First-principles data

1. 3R delafossite CuYO2, +1.2% isotropic strain within the (10-10) plane: GGA-PBEsol cell volume per atom 15.2 Å³/atom
2. AlLi2Ca (P63/mmc, No. 194): PET-OMAD-S (machine-learned potential) bulk modulus K 24 GPa
3. C14H12N2O4 (P-1, No. 2), pressure: 1.5 GPa: PBEsol+D3(BJ) (remark: doubtful: the cell's symmetry or starting geometry may have kept it from a lower structure) hole effective mass (harmonic mean over directions) 3.806 m₀
4. SiSn (Pm-3m): GGA-PBEsol power reflection coefficient at 589 nm 93.39 %, n(589 nm) 0.992, k (589 nm) 7.491, n(193 nm) 0.218, k (193 nm) 2.357
5. Sr3NbN3 (Cmcm): BLYP (remark: doubtful: it includes the strain energy of another functional's geometry) formation energy -1.27 eV/atom
6. Ir4Mg2SrSi4 (I-42m, No. 121), -3% [100] uniaxial strain, lateral dimensions fixed: r²SCAN mean density of states in a window of roughly ±0.4 eV centred on E_F 0.363 states/eV per atom, elastic strain energy 12.43 meV per atom, longitudinal stress in uniaxial tension (+) or compression (−) -7.562 GPa
7. HP1-SiS2 (P21/c), -2.4% uniaxial strain along [001]: rev-vdW-DF2 effective mass of electrons 0.57 m₀
8. Mo2CrRuN4 (P3m1), P3m1 order with 9% unlike pairs: optB86b-vdW mean density of states in a window of roughly ±0.4 eV centred on E_F 0.654 states/eV per atom
9. tantalum digermanide (Pnma, No. 62): GGA-PBEsol cell volume per atom 16.6 Å³/atom [measured: TaGe2 (P6222): volume 15.79 Å³/atom (diffraction)]
10. Al12Cr (Im-3, No. 204): AM05 mean density of states in a window of roughly ±0.4 eV centred on E_F 0.406 states/eV per atom
11. MnS6F2 (C2/m, No. 12), -1.2% isotropic strain within the (010) plane: r²SCAN+rVV10 distance from manganese to the furthest atom in its first coordination sphere 2.146 Å, perpendicular strain ε_⊥ along the (010) normal 1.002 %
12. InRhCe (P-62m, No. 189), +1.5% isotropic strain within the (0001) plane: SOGGA11 mean density of states in a window of roughly ±0.2 eV centred on E_F 1.458 states/eV per atom, elastic strain energy 2.293 meV per atom, mean in-plane stress σ_∥ (positive = tensile) 1.503 GPa